Calculated properties

FePt2Ni (space group P4/mmm), +1% biaxial strain in the (001) plane, other dimensions held by PBEsol → lowest optical-branch frequency at the BZ center (negative for an imaginary mode) 101.2 cm-1
BaVNiP2 (space group I-4m2) by vdW-DF-cx (remark: doubtful: it includes the strain energy of another functional's geometry) → enthalpy of formation -1.0 eV per atom
Cd3HgZn2Te3Se3 (space group Cm) by HSEsol → volume per atom 29 Å³/atom
Mg3AuAg2 (space group P4/mmm) by r²SCAN → lattice parameter a 3.326 angstrom, unit cell dimension c 9.673 angstrom, theoretical density 7.535 g/cc, nearest-neighbor distance averaged over all atoms 2.841 angstrom
ordered V5In0.5Ga0.5 (space group C2/m), -2% biaxial strain in the (100) plane by PET-OMAD-S (machine-learned potential) (remark: without LO-TO splitting) → maximum zone-center phonon frequency (no LO-TO splitting) 322 cm-1
Nb3CrC4 (space group Pm-3m), -2% biaxial strain in the (001) plane by PBEsol → volume per atom 10 Å³/atom
ordered Zr0.5Ti0.5O2 (space group Pc) by HSE06 → volume per atom 11 Å³/atom
CuAlGaO4 (space group Imma) by r²SCAN → enthalpy of formation -2.1 eV per atom
SnPtS2Se2 (space group P3m1) by r2SCAN+rVV10 → enthalpy of formation -0.5 eV per atom
Mn3Pb (space group Fm-3m) by PBEsol (remark: not the ground state; without LO-TO splitting) → maximum zone-center phonon frequency (no LO-TO splitting) 233 cm-1
3R-NbS2 (space group R3m), +4.5% shear strain between [11-20] and [0001] by HSE12s → calculated electronic band gap 0.0 eV; vs measured: unstrained NbS2 (phase not stated): band gap = 0 eV (a metal, no gap)
TaZnGe2 (space group P4/nmm) by PBEsol → volume per atom 16 Å³/atom
spinel ZnGa2O4 (space group Fd-3m), at 6 GPa by r²SCAN → lattice parameter a 8.270 angstrom, theoretical density 6.314 g/cc, nearest-neighbor distance averaged over all atoms 1.959 angstrom, minimum distance from Ga to its nearest neighbors 1.979 angstrom, longest Ga bond length in the first coordination shell 1.979 angstrom, relative volume change -2.785 %; vs measured: ZnGa2O4 (Fd-3m) at ambient pressure: density = 6.15 g/cm³; ZnGa2O4 (spinel, Fd-3m) at ambient pressure: a = 8.37 Å
CdGeIn4O8 (space group R3m) by PBEsol+D3(BJ) (remark: doubtful: it includes the strain energy of another functional's geometry) → enthalpy of formation -1.5 eV per atom
H4SnN2F2 (space group C2/m) by LDA → volume per atom 9 Å³/atom; vs measured: volume = 9.46 Å³/atom (293 K, diffraction)
RuCo3Al4 (space group P4/mmm) by MACE-MPA-0 (machine-learned potential) → enthalpy of formation -0.6 eV per atom
LaMo2Ga2C (space group P4/mmm), on the lattice of LaMo2Si2C by HSE06 → calculated electronic band gap 0.0 eV
Ti2ZnSn (space group I-4m2) by rSCAN → electronic DOS in a window of about ±0.2 eV centered on the Fermi energy 0.645 states/eV per atom, mean Fermi speed 2.138 10⁵ m/s
barium zincate (space group Cmcm) by r²SCAN → maximum zone-centre phonon frequency ω_max of the modelled cell 656.4 cm-1
InAuO2 (space group P63/mmc) by r2SCAN+rVV10 → volume per atom 15 Å³/atom
CaHg4S3Te2 (space group R3m) by r2SCAN+rVV10 → enthalpy of formation -0.4 eV per atom
YSc2AlN4 (space group R-3m), +1.6% biaxial strain in the (10-10) plane, other dimensions held by M06-SX → calculated direct band gap 2.657 eV
MgHg3ZnTe5 (space group R3m), -1.2% uniaxial strain along [11-20] by r²SCAN → average Poisson strain 0.393 %
Hg3Be3Se4Te2 (space group P3m1) by r2SCAN+SOC → volume per atom 25 Å³/atom
half-Heusler TiIrAs (space group F-43m), at 2 GPa by r²SCAN (remark: without LO-TO splitting) → maximum zone-center phonon frequency (no LO-TO splitting) 262 cm-1
Zn7S4Se3 (space group R3m) by r²SCAN → me* 0.17 m₀
SnGeSSe (space group R3m) by WC+SOC (remark: doubtful: the gap is so narrow that the bands may be inverted) → me* 0.20 m₀
AlBAs2 (space group P-4m2), -1.5% biaxial strain in the (001) plane by r2SCAN+D3(BJ) → calculated electronic band gap 0.8 eV
zirconium germanate (space group Cmmm), +3% biaxial strain in the (001) plane, other dimensions held by r²SCAN → lowest optical-branch frequency at the BZ center (negative for an imaginary mode) 150.4 cm-1, mean clamped-ion dielectric constant 4.599, direction-averaged n(0) 2.144
AgHg2InSe4 (space group Cm) by HISS+SOC → calculated electronic band gap 0.6 eV
In4NPAs2 (space group P-42m) by LDA → electronic DOS in a window of about ±0.2 eV centered on the Fermi energy 0.102 states/eV per atom, Hill shear modulus 28.97 GPa, polycrystalline Young's modulus (Hill) 77.02 GPa, stiffness matrix element C11 102.3 GPa, stiffness matrix element C12 61.93 GPa, stiffness matrix element C13 61.62 GPa
RhPtAl2 (space group Cmmm), on the lattice of RhNiAl2 by LDA → calculated electronic band gap 0.0 eV